Calculated properties

When CsSmCdTe3 [#63] is calculated with r²SCAN+rVV10, the volume is 37.9 A^3/atom. Measurements on CsSmCdTe3 (Cmcm) find a volume of 37.87 Å³/atom (293 K, diffraction).
We ran hybrid DFT (HSE06) on Cu2ZnGeTe4 [I-42m] and found that its calculated E_gap is 0.50 eV.